| crystal | symmetry | system | functional | remark | result | experiment |
|---|---|---|---|---|---|---|
| tetragonal Nb₅Mo₄Ru | No. 123 | - | r2SCAN+SOC | doubtful: it includes the strain energy of another functional's geometry | formation enthalpy -0.19 eV per atom | - |
| orthorhombic MnAu₅Cu₂ | No. 55 | neutral Mn on the Au site (site 2 of 3), 32-atom cell | r²SCAN | - | mean outward displacement of first-shell atoms from the defect site -0.030 angstrom; maximum host-atom displacement 0.107 angstrom | - |
| monoclinic La₂NiAu₂ | No. 12 | - | WC | - | DOS near EF (about ±0.2 eV) 0.594 states/eV per atom | - |
| tetragonal ordered Sc₃In₀.₅Ga₀.₅ | No. 123 | neutral Sc vacancy (next to 4 In and 8 Sc), 32-atom cell | r²SCAN | doubtful: the average over energy may be far from the value at the Fermi level itself, and can even change the other way | DOS near EF (about ±0.4 eV) 1.304 states/eV per atom | - |
| triclinic Al₃In₃PAs₅ | No. 1 | - | HSE06 | - | formation enthalpy -0.49 eV per atom | - |
| tetragonal ordered Hf₀.₅Ti₀.₅Ag | No. 99 | (110)-oriented surface, 4.7 Å film | HSE06 | - | DOS near EF (about ±0.2 eV) 0.811 states/eV per atom | - |
| monoclinic ordered LaTa₀.₅Nb₀.₅O₄ | No. 5 | As on the O site (site 1 of 4), 1 in 16 | HSE06 | doubtful: it includes the strain energy of another functional's geometry | substitution energy 7.23 eV | - |
| monoclinic MnCoPdAu₆ | No. 8 | - | HSE06 | - | formation enthalpy -0.21 eV per atom | - |
| Fe2P2O7 | P21/c | neutral Cu interstitial, 44-atom cell, from the pure elements | r²SCAN | - | E_form 3.53 eV | - |
| Cd4AlGa3Bi4Te4 | R3m | - | r²SCAN | - | volume 33.6 Å³ per atom | - |
| Sr3Sc4O9 | R3 | Cd substituting for Sc (site 2 of 4), 1 in 8 | r2SCAN+rVV10 | doubtful: it includes the strain energy of another functional's geometry | substitution energy 8.18 eV | - |
| orthorhombic ordered InP₀.₅As₀.₅ | No. 31 | (100)-oriented surface, 6.3 Å film | HSE06 | - | calculated minimum direct band gap 1.145 eV | - |
| Ni2AuSn2 | P3m1 | - | SevenNet-0 (machine-learned potential) | without LO-TO splitting | highest-frequency Γ mode without LO–TO splitting 200 cm⁻¹ | - |
| tetragonal Sn₂TiO₄ | No. 135 | Te on the Ti site, 1 in 4 | HSE06 | - | calculated largest energy gap near the Fermi level 2.167 eV; calculated energy gap between occupied and unoccupied states 2.167 eV | Sn2TiO4 (P42/mbc): optical gap 1.5 eV (roughly, the onset of the photovoltage, at an unstated temperature, by surface photovoltage spectroscopy, on a powder) |
| trigonal Cs₂NaVI₆ | No. 164 | neutral Na self-interstitial, 30-atom cell | HISS | - | total spin magnetic moment of the cell 7 Bohr magnetons; maximum spin magnetic moment on a single atom 2.800 Bohr magnetons | - |
| scheelite-type RbO₄I | - | (100)-oriented surface, 9.0 Å film | HSE06 | doubtful: two programs disagree under PBEsol | calculated Eg 4.15 eV | - |
| Pd2Zn5 | - | (100) film, about 13 Å thick, with Mg for the outermost Zn | PBEsol | - | DOS near EF (about ±0.2 eV) 0.368 states/eV per atom | - |
| Cu₅Sb | - | slab model of the (010) surface, about 8 Å thick | PBEsol | - | workfunction 4.49 eV | - |
| tetragonal FeCo₃Ga₄ | No. 123 | - | PBEsol | - | net spin moment 0.01 μB/atom | - |
| tetragonal La₄InTe₃ | No. 139 | (100)-oriented surface, 9.6 Å film | HSE12 | doubtful: it includes the strain energy of another functional's geometry | γ_surf 0.51 J m-2 | - |
| tetragonal Ti₄Ru₅Al | No. 123 | (101)-oriented surface, 6.0 Å film | PBEsol | - | γ_surf 3.15 J m-2 | - |
| hexagonal La₃NiAl₃Ge₂ | No. 189 | - | PET-OMat-S (machine-learned potential) | - | volume 22.3 Å³ per atom | - |
| V12Co3Pd | Fm-3 | - | r²SCAN | - | DOS near EF (about ±0.4 eV) 1.052 states/eV per atom; excess enthalpy over a mechanical mixture of Pm-3n V₃Co and Pm-3n V₃Pd 2.419 meV/atom | - |
| Ta₂Al₃ | - | slab model of the (100) surface, about 9 Å thick | PBEsol | - | DOS near EF (about ±0.2 eV) 0.410 states/eV per atom | - |